Calculated properties

[GW (G₀W₀@PBE)] indium phosphide: calculated smallest direct gap = 1.089 eV; vs observed: band gap 1.34 eV (zinc blende, 300 K)
[HSE06@PBE] corundum-type indium oxide (#167), (0001) plane strained biaxially by -0.8%: calculated smallest direct gap = 2.699 eV; vs observed: unstrained In2O3 (Ia-3): band gap 2.61 eV
[HSE06@PBE] GaAl3O6 (#146), (0001)-plane biaxial strain: +2.4%, cell clamped out of plane: calculated smallest direct gap = 5.635 eV; vs observed: GaAl3O6 (alloy, R-3c): band gap 7.88 eV (film, XPS energy-loss onset)
[GW (G₀W₀@PBE)] Al2SeS (#156), (0001) plane strained biaxially by +1.6%: calculated smallest direct gap = 3.249 eV
[PBE0@PBE] Cd6SeSTe4 (P3), +1.2% uniaxial strain along [1-100]: calculated smallest direct gap = 1.783 eV
[LDA] Y2Al3BN6 (#8): calculated smallest direct gap = 2.303 eV
[HSE06] ZnSiN2 (P3m1), +2% uniaxial strain along [0001]: calculated smallest direct gap = 1.771 eV
[PBE0] RbLaHf2O6 (#123): calculated smallest direct gap = 5.856 eV
[HSE06@PBE] HfWO5 (#31), uniaxial [100] strain of -3.6%: calculated smallest direct gap = 2.672 eV
[HSE06@PBE] Bi2TeO6 (Cmce): calculated smallest direct gap = 2.559 eV
[GW (G₀W₀@PBEsol)] Al3InP4 (#215): calculated smallest direct gap = 2.261 eV
[PBE0] Cd3SeTe2 (#44): calculated smallest direct gap = 2.124 eV
[HSE06@PBE] wurtzite aluminum antimonide, (0001) plane strained biaxially by +2.25%: calculated smallest direct gap = 1.205 eV; vs observed: unstrained AlSb (phase not stated): smallest direct gap 2.2 eV (77 K)
[PBE] NaBiO2 (R-3m): calculated smallest direct gap = 1.797 eV
[PBE0] rhombohedral bismuth ferrite (#161), at 20 GPa: calculated smallest direct gap = 3.907 eV, largest on-site spin moment = 4.079 μB; vs observed: BiFeO3 (perovskite, R3c) at ambient pressure: ordered moment 3.7 μB (for Fe, neutron diffraction)
[HSE06@PBE] NaSbTe2 (#166): calculated smallest direct gap = 1.491 eV; vs observed: NaSbTe2 (alloy, Fm-3m): band gap 0.47 eV
[HSE06] HfGe4SiN8 (#12): calculated smallest direct gap = 2.168 eV
[HSE06@PBE] Cd3ZnTe4 (#215): calculated smallest direct gap = 1.369 eV
[HSE06@PBE] Hf3Zr2Se10 (P-3m1), +1% biaxial strain in the (0001) plane, other dimensions held: calculated smallest direct gap = 1.982 eV
[PBEsol] orthorhombic lithium magnesium nitride, (100) plane strained biaxially by -4.5%: calculated smallest direct gap = 2.056 eV; vs observed: unstrained LiMgN (alloy, Fm-3m): band gap 3.3 eV
[PBE] Zn2SnGeO6 (#146), (0001) plane strained biaxially by +1.5%: calculated smallest direct gap = 1.528 eV
[HSE06@PBE] β-silicon nitride (#176), P63 before optimization: calculated smallest direct gap = 5.960 eV; vs observed: Si3N4 (cubic spinel, Fd-3m): band gap 4.8 eV (powder, soft X-ray absorption and emission spectroscopy)
[HSE06] Mg4S3Te (P3m1): calculated smallest direct gap = 1.839 eV
[PBE+D3(BJ)] MgCd7Se3Te5 (Cm), +1% uniaxial strain along [010]: calculated smallest direct gap = 0.628 eV
[HSE06] TiSi3O8 (Immm): calculated smallest direct gap = 3.587 eV
[GW (G₀W₀@PBEsol)] TlSe-type thallium indium disulfide, sheared by +1.5% between the [001] and [100] axes: calculated smallest direct gap = 1.633 eV; vs observed: unstrained TlInS2 (monoclinic layered, C2/c): smallest direct gap 2.28 eV (300 K, optical measurements)
[HSE06@PBE] SiGe (#6), (001) plane strained biaxially by -1%: calculated smallest direct gap = 0.927 eV
[HSE06@PBE] PbAl2ZrO6 (#123), at the lattice parameters of BaAl2ZrO6: calculated smallest direct gap = 4.167 eV
[r2SCAN] Ti2N2O (Cmc21): calculated smallest direct gap = 2.505 eV
[HSE06+D4] SiO2 (P3121), +3.6% biaxial strain in the (0001) plane: calculated smallest direct gap = 7.944 eV; vs observed: unstrained SiO2 (P42/mnm): optical gap 8.75 eV (single crystal, 290 K, optical absorption threshold)
[PBE] gamma-CuBr (F-43m): calculated smallest direct gap = 0.543 eV; vs observed: band gap 2.94 eV (298 K)
[HSE06@PBE] LuNbO4 (P2/c), +0.75% biaxial strain in the (001) plane: calculated smallest direct gap = 5.691 eV